[r2SCAN, from the Fermi surface] Hf2CuAl3 (R-3m): mean plasma frequency = 3.75 eV
[r2SCAN, from the Fermi surface] Y2Cu2Sn (Cmmm): mean plasma frequency = 4.17 eV
[r2SCAN, from the Fermi surface] Al₃Pd₂U (P6/mmm, No. 191): mean plasma frequency = 3.82 eV [experiment: plasma energy 5.46 eV (Optical reflectivity)]
[r2SCAN, from the Fermi surface] CaMn4Al8 (I4/mmm): mean plasma frequency = 1.66 eV
[r2SCAN, from the Fermi surface] Al₂CaGe₂ (P3̄m1, No. 164): mean plasma frequency = 0.90 eV
[r2SCAN, from the Fermi surface] EuPd2Al3 (P6/mmm): mean plasma frequency = 3.84 eV
[r2SCAN, from the Fermi surface] SnIrHo (P6̄2m, No. 189): mean plasma frequency = 3.42 eV
[r2SCAN, from the Fermi surface] Al₂PtNi (P4/mmm, No. 123): mean plasma frequency = 7.10 eV
[r2SCAN, from the Fermi surface] CrB-type IrTh: mean plasma frequency = 5.56 eV
[r2SCAN, from the Fermi surface] Al₄Co₂Mn (R3̄m, No. 166): mean plasma frequency = 4.13 eV
[r2SCAN, from the Fermi surface] Ni4Si (I4/m): mean plasma frequency = 4.49 eV
[r2SCAN, from the Fermi surface] Sc3Ni6Ge2 (Im-3m): mean plasma frequency = 1.68 eV
[r2SCAN, from the Fermi surface] Al₃Pd₂Gd (P6/mmm, No. 191): mean plasma frequency = 4.86 eV
[r2SCAN, from the Fermi surface] Al₃CoZr₂ (R3̄m, No. 166): mean plasma frequency = 2.55 eV
[r2SCAN+rVV10, from the Fermi surface] CrSe₂ (P3̄m1, No. 164): mean plasma frequency = 3.97 eV
[r2SCAN, from the Fermi surface] Co₂ZrSi₂ (I4/mmm, No. 139): mean plasma frequency = 4.45 eV
[r2SCAN, from the Fermi surface] Al₅Ti₂Sc (I4/mmm, No. 139): mean plasma frequency = 3.59 eV
[r2SCAN+D4, from the Fermi surface] TaMoTe4 (Pmn21): mean plasma frequency = 2.25 eV
[r2SCAN, from the Fermi surface] Rh₇Lu (Fm3̄m, No. 225): mean plasma frequency = 6.74 eV
[r2SCAN, from the Fermi surface] TiN: mean plasma frequency = 7.86 eV [experiment: plasma energy 7 eV]
[r2SCAN, from the Fermi surface] orthorhombic IrSi: mean plasma frequency = 3.83 eV
[r2SCAN, from the Fermi surface] Rh₁₂Ca₂Ge₇ (P6̄, No. 174): mean plasma frequency = 1.98 eV
[r2SCAN, from the Fermi surface] Ti₈CN₇ (Fm3̄m, No. 225): mean plasma frequency = 5.83 eV
[r2SCAN, from the Fermi surface] Al₅Cu₂Ca (Immm, No. 71): mean plasma frequency = 5.22 eV
[r2SCAN, from the Fermi surface] cubic Laves phase Al₂Dy: mean plasma frequency = 3.64 eV
[r2SCAN, from the Fermi surface] Al₂Fe₃Th (Cmmm, No. 65): mean plasma frequency = 4.14 eV
[r2SCAN, from the Fermi surface] PbNiCe (Pnma, No. 62): mean plasma frequency = 1.85 eV
[r2SCAN, from the Fermi surface] Ni4GeSi3 (P21/m): mean plasma frequency = 5.22 eV
[r2SCAN, from the Fermi surface] Ni₃Co₇ (Amm2, No. 38): mean plasma frequency = 6.58 eV
[r2SCAN, from the Fermi surface] tetragonal W₅Si₃: mean plasma frequency = 3.63 eV
[r2SCAN, from the Fermi surface] Sn₆Mn₆Y (P6/mmm, No. 191): mean plasma frequency = 3.71 eV
[r2SCAN, from the Fermi surface] Zn₂Cu₃La₂ (Cmcm, No. 63): mean plasma frequency = 3.41 eV